First-principles data

Within DFT-LDA, TaNbO5 in Pmn2_1 (-1.5% biaxial strain in the (001) plane) is found to have a distance from niobium to the furthest atom in its first coordination sphere of 2.235 Å and an out-of-plane strain ε_⊥ for the (001) orientation of 1.299 %. Ga6AlInP8 in Pm (-1.6% uniaxial strain along [010]) was studied in PBE+D3(BJ), where its hole effective mass m_h* harmonically averaged over directions equals 0.226 m_e. Within DFT (PBEsol), Cs2CdPbBr6 in Fm-3m is found to have a hole effective mass m_h* harmonically averaged over directions of 0.517 m_e, a modulus of rigidity (Hill average) of 9.70 GPa, an aggregate Young's modulus Y (VRH) of 25.82 GPa, a C11 of 49.68 GPa and a C12 of 13.27 GPa. CaMg2Sb2 in P-3m1 was studied in DFT-LDA, where its atomic volume equals 27.0 Å^3/atom. In experiments on CaMg2Sb2 (P-3m1), the volume is 28.51 Å³/atom (diffraction). AuCoIn in P63/mmc was studied in DFT (PBEsol), where its atomic volume equals 15.7 Å^3/atom. Al2PAs in R3m (-0.75% uniaxial strain along [11-20]) was studied in SevenNet-l3i5+D3(BJ) (machine-learned potential), where its atomic volume equals 21.3 Å^3/atom. NaLaTa2O6 in P4/mmm (+1% biaxial strain in the (110) plane) was studied in DFT (PBEsol), where its a-axis lattice constant equals 4.004 Å, its c-axis lattice parameter equals 8.049 Å, its ρ_calc equals 7.975 g/cm³, its average nearest-neighbor distance ⟨d_NN⟩ equals 2.159 Å, its shortest Na–neighbor distance in the first coordination shell equals 2.803 Å and its distance from sodium to the furthest atom in its first coordination sphere equals 2.921 Å. Within r2SCAN meta-GGA, InAl2AsP2 in Cm is found to have a heat of formation of -0.59 eV per atom. Within DFT (PBEsol), FeGa in Pm-3m (on the lattice of RuGa) is found to have a total magnetic moment per atom of 0.88 μ_B/atom. ScCl3 in R-3 (+1.5% biaxial strain in the (0001) plane) was studied in r²SCAN+rVV10, where its theoretical smallest direct gap equals 4.272 eV. Within DFT (PBEsol), GdGa3O6 in Cm (on the lattice of InGa3O6) is found to have an average nearest-neighbor distance ⟨d_NN⟩ of 1.879 Å and an average of the 6 shortest interatomic distances from the Gd site of 2.234 Å. AgCu4 in C2/m (+2% biaxial strain in the (100) plane) was studied in r2SCAN meta-GGA, where its atomic volume equals 12.8 Å^3/atom. Fe2OSe in Cmmm (-1% biaxial strain in the (001) plane) was studied in optB86b-vdW+U, where its total magnetic moment per atom equals 0.00 μ_B/atom. Within HSE06@PBE, GaPSe4 in I-4 (-3.6% biaxial strain in the (001) plane) is found to have a theoretical energy band gap of 2.25 eV. Within PET-OMAD-S (machine-learned potential), Nb4AsP3 in C2 (+1% biaxial strain in the (001) plane) is found to have an energy relative to the unstrained structure of 3.692 meV/atom and an average in-plane stress (tensile positive) of 3.617 GPa. Within DFT (PBEsol), Ba2ZrTiO6 in Fm-3m is found to have a heat of formation of -3.31 eV per atom.